DFT results

1. ScPdCu3Ni [R3m], +1% biaxial strain in the (0001) plane: DFT (PBEsol) electronic density of states near the Fermi level (within about 0.2 eV) 0.451 states/eV per atom, total energy per atom referenced to zero strain 2.149 meV per atom, half-trace of the in-plane stress tensor (compression negative) 2.648 GPa
2. Al2Mg4Y3 [C2/m]: r²SCAN+SOC calculated E_g 0.00 eV
3. AgMnTe2 [Cm]: DFT (LDA) electronic density of states near the Fermi level (within about 0.4 eV) 0.488 states/eV per atom, largest local magnetic moment (spin contribution) 3.915 μ_B
4. Co5Zr [F-43m], -3.6% strain applied along the [111] axis: DFT (LDA) electronic density of states near the Fermi level (within about 0.2 eV) 1.410 states/eV per atom, spin polarization ratio near the Fermi energy -63.04 %, largest local magnetic moment (spin contribution) 1.621 μ_B, magnetocrystalline anisotropy per atom (positive favours an easy axis over an easy plane) -0.049 meV per atom, magneto-crystalline anisotropy energy (MAE) per volume (positive values favour an easy axis) -0.679 MJ/m³, orbital moment of the most magnetic element 0.070 μ_B
5. C18H10F2N2O4 [P-1]: rVV10 calculated E_g 0.00 eV
6. C5TiV4 [R-3m], biaxially strained by -1% in the (0001) plane: hybrid DFT (HSE06) calculated E_g 0.00 eV
7. Mo5Ge3 [I4/mcm]: DFT (r2SCAN) volume per atom 15.0 Å³/atom
8. La2LuNiAl3Ge2 [Amm2], +2% uniaxial strain along [010]: DFT (r2SCAN) volume per atom 21.1 Å³/atom
9. Sb2SrZn2 [P-3m1], +2.4% strain along [1-100], no Poisson relaxation: DFT (r2SCAN) ⟨d_NN⟩ 2.851 Å, shortest Zn–neighbor distance in the first coordination shell 2.722 Å, first-shell Zn bond distance (max.) 2.798 Å
10. Al4W [I4/m]: mBEEF electronic density of states near the Fermi level (within about 0.2 eV) 0.492 states/eV per atom
11. Ge2La2Lu2O [I4/mmm]: DFT (r2SCAN) formation energy from the elements -1.59 eV/atom
12. Cu2Se3 [R-3m]: rVV10 volume per atom 18.8 Å³/atom
13. InNi2 [Pnma], +1.5% strain applied along the [001] axis: PET-MAD-S 1.6 (machine-learned potential) volume per atom 13.6 Å³/atom [measured: unstrained InNi2 (P63/mmc): volume = 12.97 Å³/atom (diffraction)]
14. Li8Ga [I4/mmm]: DFT (PBEsol) lowest optical phonon frequency at Γ (imaginary shown as negative) 139.8 cm^-1
15. SnTi3 [Pm-3m], biaxially strained by -2.4% in the (110) plane: DFT (PBEsol) electronic density of states near the Fermi level (within about 0.2 eV) 1.438 states/eV per atom, total energy per atom referenced to zero strain 15.60 meV per atom, half-trace of the in-plane stress tensor (compression negative) -6.053 GPa
16. Pd2AuIn [P4/mmm]: AM05 formation energy from the elements -0.46 eV/atom
17. Al2As2GaP [Imm2], biaxially strained by -2% in the (100) plane: DFT (r2SCAN) calculated E_g 1.51 eV
18. S7Sn4Te [P3m1]: evGW0@r²SCAN calculated E_g 1.73 eV
19. B4GaNP4 [R3m]: hybrid DFT (HSE06) formation energy from the elements -0.09 eV/atom
20. HfMo2Se8 [P-3m1]: HSE03+SOC calculated E_g 0.50 eV
21. Ge2InO7Sc [C2]: DFT (PBEsol) directionally averaged hole effective mass (harmonic mean) 1.494 m₀, G_VRH 48.85 GPa, Hill-averaged Young's modulus 131.7 GPa, ν_H 0.348, polycrystalline longitudinal sound velocity 6.507 km s⁻¹
22. BaSrNb2O6 [Fm-3m]: PBEsol+DMFT largest lasting magnetic moment of any d shell in the paramagnetic regime 0.158 μ_B, maximum short-time (τ = 0) d-shell moment 1.490 μ_B, effective mass enhancement 1.217
23. C5H3ClN2O2 [P1], at 8 gigapascals: r²SCAN+D3(BJ) cell length a 3.270 Å, unit cell dimension b 5.451 Å, unit-cell parameter c 6.620 Å, ρ 2.299 g/cm³, ⟨d_NN⟩ 1.220 Å, shortest N–neighbor distance in the first coordination shell 1.223 Å [measured: C5H3ClN2O2 (P1): a = 3.76, b = 5.864, c = 7.019 Å (single crystal, 100 K, single-crystal X-ray diffraction, on the paper's own axes)]
24. Ag4AuLa2Pd [P1]: hybrid DFT (HSE06) calculated E_g 0.00 eV